DFT results

formula & symmetry & lab value & method & density of states within about 0.2 eV of the Fermi level [states/eV per atom] & mean Fermi velocity [10⁵ m/s] & spin polarisation near the Fermi level [%] & largest spin moment on one atom [μB] \\
\hline
nickel (Ni) & Fm$\bar{3}$m & ordered moment 0.6 μB (for Ni, reduced to saturation at 0 K) & WC & 1.657 & 2.824 & -79.32 & 0.658 \\